Simulation summary

We ran rev-vdW-DF2 on Al2NP in R3m (+1.6% biaxial strain in the (10-10) plane) and found that its V/N is 15.5 A^3/atom.
We ran GFN1-xTB (tight binding) on In7P4As3 in R3m, No. 160 (R3m configuration, 29% heteroatomic pairs) and found that its V/N is 27.2 A^3/atom.
We ran PBEsol+D3(BJ) on BeHgSnSe4 in I-4, No. 82 and found that its V/N is 24.2 A^3/atom.
Measurements on Cs2TcF6 (P-3m1) find a volume of 18.66 Å³/atom (200 K, diffraction). When Cs2TcF6 in P-3m1, No. 164 is calculated with PET-MAD-S 1.6 (machine-learned potential), the V/N is 18.6 A^3/atom.